Lattice constant a: calculated and measured

### FeIr3 (Pm-3m)
| source | value | notes |
|---|---|---|
| experiment | 3.792 Å | chengdeite |
| DFT-r2SCAN | 3.811 Å | calculated |
| DFT-PBEsol | 3.746 Å | calculated |

### B13O2 (R-3m)
| source | value | notes |
|---|---|---|
| experiment | 5.37 Å | B4C type, rhombohedral, hexagonal axes; originally described as B7O |
| DFT-r2SCAN | 5.463 Å | calculated |

### 18H-SiC
| source | value | notes |
|---|---|---|
| experiment | 3.08 Å | 19H |
| DFT-PBEsol | 3.08 Å | calculated |

### cubic perovskite CsCaBr3 (Pm-3m)
| source | value | notes |
|---|---|---|
| experiment | 5.69 Å | - |
| DFT-PBE | 5.77 Å | calculated |
| DFT-PBEsol | 5.645 Å | calculated |
| DFT-r2SCAN | 5.714 Å | calculated |

### B2 HfCo (Pm-3m)
| source | value | notes |
|---|---|---|
| experiment | 3.165 Å | primitive cubic, powder, mechanically alloyed |
| experiment | 3.164 Å | CsCl type |
| DFT-HSE06 | 3.207 Å | calculated |
| RPBE | 3.198 Å | calculated |
| PBE0 | 3.207 Å | calculated |
| DFT (LDA) | 3.076 Å | calculated |
| DFT-r2SCAN | 3.169 Å | calculated |
| r²SCAN+D4 | 3.163 Å | calculated |
| DFT-PBEsol | 3.112 Å | calculated |
| DFT-PBE | 3.162 Å | calculated |

### D019 WIr3 (P63/mmc)
| source | value | notes |
|---|---|---|
| experiment | 5.496 Å | diffraction |
| DFT-PBEsol | 5.49 Å | calculated |
| DFT-r2SCAN | 5.51 Å | calculated |

### YB2C2 (P4/mbm)
| source | value | notes |
|---|---|---|
| experiment | 5.351 Å | powder X-ray diffraction |
| DFT-PBE | 5.349 Å | calculated |
| DFT-r2SCAN | 5.334 Å | calculated |
| DFT-PBEsol | 5.327 Å | calculated |

### Ce (Fm-3m)
| source | value | notes |
|---|---|---|
| experiment | 4.82 Å | dense fcc (low-temperature), below 100 K |
| DFT-PBEsol | 4.567 Å | calculated |

### Rb2CaH4 (I4/mmm)
| source | value | notes |
|---|---|---|
| experiment | 4.507 Å | diffraction |
| experiment | 4.498 Å | 293 K, neutron powder diffraction |
| DFT-r2SCAN | 4.484 Å | calculated |
| DFT-HSE06 | 4.497 Å | calculated |
| DFT-PBEsol | 4.438 Å | calculated |

### BaFCl (P4/nmm)
| source | value | notes |
|---|---|---|
| experiment | 4.391 Å | PbFCl type |
| experiment | 4.39 Å | E0_1 type |
| DFT-PBEsol | 4.341 Å | calculated |
| DFT (LDA) | 4.31 Å | calculated |

### PuNi5 (P6/mmm)
| source | value | notes |
|---|---|---|
| experiment | 4.87 Å | CaZn5 type |
| DFT-PBEsol | 4.804 Å | calculated |

### Sr2ZnWO6 (Fm-3m)
| source | value | notes |
|---|---|---|
| experiment | 7.956 Å | diffraction |
| DFT-PBE | 8.042 Å | calculated |
| DFT-r2SCAN | 7.963 Å | calculated |
| DFT-PBEsol | 7.937 Å | calculated |